Benchmark for PrPt5 (P6/mmm)

Volume
- calculated, r²SCAN: 18.53 Å³/atom
- calculated, MACE-MPA-0 (machine-learned potential): 18.94 Å³/atom
- calculated, r2SCAN+rVV10: 18.31 Å³/atom
- calculated, r2SCAN-L: 18.84 Å³/atom
- calculated, PBE: 18.91 Å³/atom
- calculated, PBEsol: 17.95 Å³/atom
- measured: 18.10 Å³/atom (diffraction)

Lattice constant a
- calculated, PBEsol: 5.333 Å
- measured: 5.35 Å (quoted from Pearson's handbooks)
- measured: 5.348 Å (diffraction)

Lattice constant c
- calculated, PBEsol: 4.371 Å
- measured: 4.39 Å (quoted from Pearson's handbooks)